First-principles data

* monoclinic Cu2C2N2SeS (space group No. 6): HLE16 direction-averaged hole mass mh (harmonic mean) 0.832 m_0
* Ca2AlNbO6 (space group C2/m): r2SCAN direction-averaged hole mass mh (harmonic mean) 1.855 m_0
* triclinic C18H12N4 (space group No. 2): optB88-vdW (remark: doubtful) direction-averaged hole mass mh (harmonic mean) 0.783 m_0
* orthorhombic nickel selenite (space group No. 62), -4.5% biaxial strain in the (001) plane, other dimensions held: r²SCAN+rVV10 (remark: not the ground state; doubtful) direction-averaged hole mass mh (harmonic mean) 1.663 m_0
* tetragonal BaAuSeF (space group No. 129): PBEsol direction-averaged hole mass mh (harmonic mean) 0.421 m_0
* trigonal La3YSc2O9 (space group No. 156): PBEsol (remark: doubtful) direction-averaged hole mass mh (harmonic mean) 6.216 m_0
* trigonal PbCdTe2 (space group No. 156): LDA (remark: doubtful) direction-averaged hole mass mh (harmonic mean) 0.410 m_0
* CsSrBi (space group P4/nmm), at 2 GPa: PBEsol direction-averaged hole mass mh (harmonic mean) 0.694 m_0, median optical transition energy E_med 3.176 eV
* SnC2N2Se2 (space group P-1): HLE16 (remark: doubtful) direction-averaged hole mass mh (harmonic mean) 0.925 m_0
* triclinic C5H5NS3 (space group No. 2): rVV10 direction-averaged hole mass mh (harmonic mean) 3.380 m_0
* monoclinic Mg4Hg2SeTe5 (space group No. 8): PBEsol direction-averaged hole mass mh (harmonic mean) 0.239 m_0
* ilmenite-type ZnSiO3 (space group R-3), +1.2% uniaxial strain along [0001]: SOGGA (remark: doubtful) direction-averaged hole mass mh (harmonic mean) 2.600 m_0
* γ-TaNO, +1.5% shear strain between [100] and [010]: r2SCAN (remark: doubtful) direction-averaged hole mass mh (harmonic mean) 1.142 m_0
* LiNbRuSi (space group F-43m): SG4 (remark: doubtful: the gap is so narrow that the bands may be inverted) direction-averaged hole mass mh (harmonic mean) 0.597 m_0
* cubic Sn3P4 (space group No. 215), +1.6% biaxial strain in the (111) plane: r2SCAN direction-averaged hole mass mh (harmonic mean) 0.346 m_0, median optical transition energy E_med 3.775 eV, strain-induced change in total energy 4.409 meV per atom, average of the two in-plane principal stresses (tension taken as positive) 1.727 GPa
* monoclinic Rb4CdZnSn2 (space group No. 12): SG4 (remark: doubtful: the gap is so narrow that the bands may be inverted) direction-averaged hole mass mh (harmonic mean) 0.919 m_0
* 2H-WSe2 (space group P63/mmc), +1.12% shear strain between [11-20] and [1-100]: LDA direction-averaged hole mass mh (harmonic mean) 0.885 m_0 [lab value: WSe2 (1H monolayer, P63/mmc): hole mass = 0.42 m_e (monolayer, doped, scanning SET compressibility)]
* Ba2HfZrF12 (space group C222), +1.5% biaxial strain in the (100) plane: r2SCAN (remark: doubtful) direction-averaged hole mass mh (harmonic mean) 1.873 m_0
* CuH (space group P63mc): PBEsol+D3 direction-averaged hole mass mh (harmonic mean) 0.449 m_0
* monoclinic C5H8NO3PS (space group No. 14): rVV10 (remark: doubtful) direction-averaged hole mass mh (harmonic mean) 5.072 m_0
* rhombohedral CdGa4P4Se (space group No. 160), on the lattice of CdGa4As4Se: r2SCAN direction-averaged hole mass mh (harmonic mean) 0.192 m_0
* C6H2Cl2O4 (space group P21/c), +1% biaxial strain in the (001) plane: r2SCAN direction-averaged hole mass mh (harmonic mean) 3.264 m_0
* orthorhombic ScHSSe (space group No. 36), +2% biaxial strain in the (010) plane: rev-vdW-DF2 direction-averaged hole mass mh (harmonic mean) 0.513 m_0, median optical transition energy E_med 4.437 eV, strain-induced change in total energy 5.328 meV per atom, average of the two in-plane principal stresses (tension taken as positive) 1.998 GPa
* orthorhombic lead sulfide (space group No. 63): rev-vdW-DF2 direction-averaged hole mass mh (harmonic mean) 0.205 m_0, median optical transition energy E_med 3.000 eV [lab value: PbS (halite, Fm-3m): hole mass = 0.1 m_e (density-of-states)]
* rhombohedral BaGa2PbO6 (space group No. 148): r2SCAN (remark: doubtful) direction-averaged hole mass mh (harmonic mean) 2.058 m_0
* rhombohedral Sc3Y2Ga2N7 (space group No. 160), +2.4% biaxial strain in the (0001) plane, other dimensions held: r2SCAN direction-averaged hole mass mh (harmonic mean) 0.549 m_0, strain-induced change in total energy 19.49 meV per atom, average of the two in-plane principal stresses (tension taken as positive) 10.76 GPa
* hexagonal BaCaNH (space group No. 186), +2.4% uniaxial strain along [0001]: r2SCAN (remark: doubtful: two programs disagree under PBEsol) direction-averaged hole mass mh (harmonic mean) 1.864 m_0
* Cs3H2F (space group P-3m1): LDA direction-averaged hole mass mh (harmonic mean) 1.470 m_0, median optical transition energy E_med 7.676 eV
* monoclinic KRb5Cu2Br4 (space group No. 12), on the lattice of KRb5Au2Br4: LDA (remark: doubtful) direction-averaged hole mass mh (harmonic mean) 1.868 m_0
* rhombohedral Mg2AlBiO6 (space group No. 146), +1.6% biaxial strain in the (0001) plane, other dimensions held: r2SCAN (remark: doubtful) direction-averaged hole mass mh (harmonic mean) 2.201 m_0
* monoclinic MgCd3Zn2Te6 (space group No. 8): r2SCAN direction-averaged hole mass mh (harmonic mean) 0.312 m_0
* triclinic Ca8Sn3GeP8 (space group No. 1): PBEsol direction-averaged hole mass mh (harmonic mean) 0.781 m_0